Simulation summary

B3LYP run on CuTlS2 [P-4m2] finished: calculated band gap Eg = 0.4 eV
PBEsol run on NiAs-type magnesium telluride [P6₃/mmc, #194], under uniaxial strain of -0.5% in the [11̄00] direction finished: mh* (harmonic average over directions) = 0.298 m₀, strain energy = 0.129 meV atom⁻¹, uniaxial stress σ (positive in tension) = -0.309 GPa
PBEsol run on trigonal In₂Al₆P₅As₃ [P3m1, #156] finished: formation energy from the elements = -0.4 eV per atom
HSE06 run on orthorhombic Cs₃RbIr₂Cl₂Br₁₀ [Pmm2, #25] finished: max. atomic spin moment ms = 0.736 μ_B
HSE06 run on tetragonal Li₂SrGeSe₄ [I4̄2m, #121], P = 1.5 GPa finished: calculated smallest valence-to-conduction band gap at the same k-point = 2.219 eV, median optical transition energy = 6.676 eV
PET-OMAD-S (machine-learned potential) run on trigonal In₄NP₂As [P3m1, #156] finished: average volume per atom = 23 Å³/atom
PBEsol run on L12 VPt₃, biaxially strained by +2% in the (001) plane finished: D(E) averaged from about 0.2 eV below to about 0.2 eV above EF = 1.102 states/eV per atom, spin polarization ratio near the Fermi energy = 74.37 %, max. atomic spin moment ms = 1.399 μ_B, strain energy = 12.82 meV atom⁻¹, half-trace of the in-plane stress tensor (compression negative) = 6.808 GPa; vs experiment: unstrained VPt3 (phase not stated): ordered moment 1 μB (for V, 1.7 K, atomically ordered)
MACE-MPA-0 (machine-learned potential) run on Fe2AsI [R3m] (remark: without LO-TO splitting) finished: highest-frequency Γ mode without LO–TO splitting = 249 cm⁻¹
BEEF-vdW run on monoclinic Zr₄Te₅S [C2/m, #12] (remark: doubtful: it includes the strain energy of another functional's geometry) finished: formation energy from the elements = -1.0 eV per atom
HSE06 run on tetragonal EuAgTeF [P4/nmm, #129] finished: max. atomic spin moment ms = 6.886 μ_B
WC run on K2TiBr4I2 [C2/m], at 1.5 GPa (remark: doubtful) finished: electron effective mass m* = 1.48 m₀
vdW-DF3-opt1 run on monoclinic ZrTeFI [Pm, #6] (remark: doubtful: it includes the strain energy of another functional's geometry) finished: total energy with respect to the R3m configuration with 40% unlike-atom pairs = 11.86 meV atom⁻¹
HSE06 run on rhombohedral Al₄Si₃GeO₁₄ [R3̄m, #166], with the lattice vectors of Sc₄Si₃GeO₁₄ finished: calculated band gap Eg = 4.0 eV
HSE06 run on PuGa2 [P6/mmm] (remark: doubtful: it relaxed to a cell whose proportions differ from the given one's by over 8%) finished: total magnetic moment per atom = 1.9 μB/atom
PBEsol run on lead(II) iodide, nanosheet, in-plane εxx = εyy = -0.5% finished: mh* (harmonic average over directions) = 1.100 m₀, strain energy = 0.189 meV atom⁻¹, mean normal membrane stress (tension positive) = -0.095 N/m
SevenNet-l3i5 (machine-learned potential) run on vysotskite (palladium(II) sulfide) [P4₂/m, #84], under uniaxial strain of +1.2% in the [100] direction finished: average volume per atom = 18 Å³/atom; vs experiment: unstrained PdS (P42/m): volume 17.08 Å³/atom (diffraction)
PBEsol run on orthorhombic Sc₆S₂OSe₆ [Imm2, #44], biaxially strained by -3.6% in the (001) plane finished: average volume per atom = 29 Å³/atom
PET-OMat-S (machine-learned potential) run on tetragonal Ni₅Pd [P4/mmm, #123] finished: polycrystalline shear modulus in the Voigt-Reuss-Hill approximation = 82.11 GPa, isotropic Young's modulus in the Voigt–Reuss–Hill (VRH) scheme = 216.0 GPa, elastic modulus C11 = 318.0 GPa, elastic modulus C12 = 106.0 GPa, elastic modulus C13 = 165.5 GPa, elastic modulus C33 = 245.3 GPa
rVV10 run on orthorhombic PbSnS₂ [Amm2, #38], biaxially strained by +0.5% in the (001) plane (remark: doubtful) finished: electron effective mass m* = 0.16 m₀
PBEsol run on rhombohedral In₂GaAlP₄ [R3m, #160], with the lattice vectors of In₂GaAlAs₄ finished: mh* (harmonic average over directions) = 0.117 m₀
r2SCAN+D3(BJ) run on Nb2Se [P4/nmm], +1% biaxial strain in the (001) plane finished: out-of-plane strain ε⊥ for the (001) orientation = -0.689 %
PBEsol run on orthorhombic Mn₅FeCo₆ [Cmmm, #65] finished: total magnetic moment per atom = 2.1 μB/atom
HSE06 run on orthorhombic osmium tetraphosphide [C222₁, #20] finished: formation energy from the elements = -0.5 eV per atom
mTASK run on K2SiAs2 [Ibam] finished: calculated band gap Eg = 2.8 eV
r2SCAN run on Ag2CdSnSe2Te2 [Fmm2] finished: average volume per atom = 31 Å³/atom
M06-SX run on trigonal silicon diselenide [P3̄m1, #164], biaxially strained by +0.75% in the (0001) plane finished: calculated band gap Eg = 1.3 eV; vs experiment: unstrained SiSe2 (phase not stated): band gap 2.4 eV
r2SCAN+D3(BJ) run on YSeCl [Pmmn], on the lattice of YSCl (remark: doubtful) finished: mh* (harmonic average over directions) = 0.651 m₀
HLE17 run on orthorhombic B₄BiAsSb₂ [Amm2, #38], biaxially strained by +1.6% in the (001) plane finished: strong-absorption edge at α = 10 × 10⁴ cm⁻¹ = 2.373 eV, reflectance at 589 nm = 36.45 %, real refractive index (589 nm) = 4.037, extinction coefficient k at 589 nm = 0.200, real refractive index (193 nm) = 1.666, extinction coefficient k at 193 nm = 3.077
HSE06 run on HfMoCN [P3m1] finished: D(E) averaged from about 0.2 eV below to about 0.2 eV above EF = 0.225 states/eV per atom
r2SCAN run on monoclinic Ti₅Pd₂NiSi₈ [Pm, #6] finished: lattice constant a = 6.342 Å, lattice constant b = 3.695 Å, c lattice constant = 9.818 Å, theoretical density = 5.318 g/cm³, average nearest-neighbor distance = 2.450 Å, conventional unit-cell parameter β = 93.33 degrees
PBEsol run on cubic Nb₆GaCo [Pm3̄, #200] finished: reflectance at 589 nm = 65.40 %, real refractive index (589 nm) = 2.832, extinction coefficient k at 589 nm = 4.249, real refractive index (193 nm) = 1.423, extinction coefficient k at 193 nm = 2.766
r2SCAN run on ScInGa2N4 [P4/mmm] finished: calculated band gap Eg = 0.0 eV